DFT results

HSE06 hybrid DFT predicts that BeGeN$_{2}$ [Pna2$_{1}$] has a calculated band gap of 5.03 eV. When BeGeN2 (Pmc21) is measured, the band gap is 4.9 eV (powder, diffuse reflectance).

r2SCAN meta-GGA gives the (102) surface of Sr2IrO5 [Pnma] a surface energy of 0.87 J/m2.

r2SCAN meta-GGA gives BaZrO$_{2}$ [P4$_{2}$/mmc] a volume of 18.5 Å³/atom.

the RPA on formation and cohesion (on r²SCAN's orbitals) predicts that orthorhombic MgSiO$_{3}$ perovskite has a cohesive energy by the RPA of 5.58 eV per atom and a formation energy by the RPA of -2.94 eV per atom. In experiments on it, the formation enthalpy is -1445.1 kJ/mol (perovskite, 298.15 K).

r²SCAN+U gives CsCoO$_{2}$ [I-42d] a volume of 17.9 Å³/atom.

r2SCAN meta-GGA predicts that TiTaCr [P3m1] has a magnetic moment of 0.02 μB/atom.

an optimally tuned hybrid (PBE-based) gives calciborite (CaB2O4) [Pccn] a calculated excess of the least direct gap over the band gap, by the optimally tuned hybrid of 0.00 eV, a tuned share of exact exchange at short range of 35.9 % and a spread of the Wannier function that it's tuned on of 0.85 Å².

r2SCAN meta-GGA predicts that the (101) surface of CoNiGaAs [Pmn2$_{1}$] has a surface energy of 1.37 J/m2.